[MACE-MPA-0 (machine-learned potential)] Ti2TaNbRu4 (P4/mmm) (remark: without LO-TO splitting): highest-frequency Γ mode without LO–TO splitting = 282 1/cm
[r2SCAN] Hf3Ru2Fe (P4/mmm) (remark: without LO-TO splitting): highest-frequency Γ mode without LO–TO splitting = 243 1/cm
[PBEsol] CaPdP2O6 (R3): average volume per atom = 15.1 Å³ per atom
[PBEsol] Zr4AuInN2 (P-6m2): average volume per atom = 16.6 Å³ per atom
[HSE06] Ni2SnO4 (Fd-3m), on the lattice of Ni2GeO4: max. atomic spin moment ms = 1.712 μ_B
[PBEsol] BaSrN2Cl (P-1): bulk modulus B = 46 GPa
[r2SCAN] CdHgTe2 (P-4m2), 3 + 3 superlattice: D_calc = 6.667 g/cm^3, mean nearest-neighbour distance = 2.841 Å, cell length a = 4.651 Å, unit-cell parameter c = 19.62 Å, average bond length from Cd to its 4 closest atoms = 2.840 Å, average bond length from Hg to its 4 closest atoms = 2.846 Å
[MACE-MPA-0+D3(BJ) (machine-learned potential)] InSBr (Pmn21): lowest optical phonon frequency at Γ (imaginary shown as negative) = 39.98 1/cm
[r2SCANh] Al8P4As3Sb (P3m1), -0.75% uniaxial strain along [11-20]: calculated Eg = 1.02 eV
[PBEsol] YSc3Cu4Si4 (C2/m): average volume per atom = 16.1 Å³ per atom
[optB88-vdW] LaCu2Ga3 (P6/mmm): E_form = -0.42 eV/atom
[LDA] NbNi3 (Pm-3m): average volume per atom = 11.8 Å³ per atom; vs experimental value: NbNi3 (Pmmn): volume = 12.32 Å³/atom (diffraction)
[PBEsol] InAl3N2As2 (Cm): electronic density of states near the Fermi level (within about 0.2 eV) = 0.138 states/eV per atom
[PBEsol] Ag2GaBO4 (I-4), +0.75% biaxial strain in the (001) plane: average volume per atom = 11.2 Å³ per atom
[PET-MAD-S 1.6 (machine-learned potential)] Cs2CuAgPo2 (P-4m2) (remark: doubtful: the cell and its end members may not have kept one structure): ΔE_mix vs. P4/nmm CsAgPo and P4/nmm CsCuPo = 22.61 meV/atom
[r2SCAN] Ga4In (C2/m): electronic density of states near the Fermi level (within about 0.2 eV) = 0.307 states/eV per atom, direction-averaged ωp = 6.745 eV, direction-averaged ρλ = 12.66 10⁻¹⁶ Ω m²
[MACE-MPA-0 (machine-learned potential)] NbTi3Si2Ge2 (Pmmm): bulk modulus B = 135 GPa
[BLYP] wurtzite ZnO (P63mc), +3% shear strain between [1-100] and [11-20] (remark: without LO-TO splitting): highest-frequency Γ mode without LO–TO splitting = 515 1/cm; vs experimental value: ZnO (P63mc): highest zone-centre phonon = 552 cm⁻¹ (the silent B1 mode, at 10 K, by inelastic neutron scattering, on a single crystal)
[PBEsol] Ba10CaLa (I4/mmm), -1% biaxial strain in the (100) plane: calculated Eg = 0.00 eV
[r2SCAN] GaAl3Sb3As (Pmm2): average volume per atom = 27.6 Å³ per atom
[HSE06] Zr2MoAu (P4/mmm) (remark: without LO-TO splitting): highest-frequency Γ mode without LO–TO splitting = 236 1/cm
[r2SCAN] InFeB2O6 (R-3), -1% uniaxial strain along [11-20] (remark: not the ground state): lowest optical phonon frequency at Γ (imaginary shown as negative) = 176.5 1/cm
[GFN1-xTB (tight binding)] SnSi3 (Imm2), +1.6% uniaxial strain along [001], other dimensions held (remark: without LO-TO splitting): highest-frequency Γ mode without LO–TO splitting = 446 1/cm
[vdW-DF3-opt2] Rb2ZrCl2I4 (C2/m): calculated direct gap Eg,dir = 1.997 eV
[CHGNet 0.3.0+D3(BJ) (machine-learned potential)] Cs2SeI4 (I4/mmm), +2.4% biaxial strain in the (001) plane (remark: without LO-TO splitting): highest-frequency Γ mode without LO–TO splitting = 121 1/cm
[rVV10] B19 VPt (Pmma), +4.5% uniaxial strain along [001], other dimensions held: electronic density of states near the Fermi level (within about 0.2 eV) = 1.165 states/eV per atom, mean magnitude of the group velocity on the Fermi surface = 2.831 10⁵ m/s, strain energy = 29.58 meV/atom, stress along the uniaxial loading direction (positive for tension) = 14.12 GPa
[mTASK] Pb2Cd2SSe3 (Pm): harmonic mean of the directional hole effective masses = 0.584 m_0
[r2SCAN] Co3NiV2Si6 (Fmm2): D_calc = 5.418 g/cm^3, mean nearest-neighbour distance = 2.315 Å, cell length a = 7.541 Å, b-axis lattice constant = 7.559 Å, unit-cell parameter c = 10.88 Å, average bond length from Co to its 8 closest atoms = 2.321 Å
[PBEsol] RuAl (R-3m): average volume per atom = 13.2 Å³ per atom; vs experimental value: RuAl (Pm-3m): volume = 13.39 Å³/atom (diffraction)
[MEAM (force field)] MoPt (Pmma), -2.4% biaxial strain in the (010) plane: average volume per atom = 14.2 Å³ per atom
[PBEsol] Ga4AlP5 (I-4): lowest optical phonon frequency at Γ (imaginary shown as negative) = 112.4 1/cm, average ε∞ = 10.11, lattice thermal conductivity at 300 K, averaged over x, y and z = 54.54 W m⁻¹ K⁻¹, lattice thermal conductivity κ⊥ (normal to c) at 300 K = 54.77 W m⁻¹ K⁻¹, lattice thermal conductivity κL along c at 300 K = 54.09 W m⁻¹ K⁻¹, mean phonon thermal conductivity κph at 300 K, excluding phonon-isotope scattering = 56.29 W m⁻¹ K⁻¹
[r2SCAN] Lu3ScZn2In2 (I4mm): E_form = -0.46 eV/atom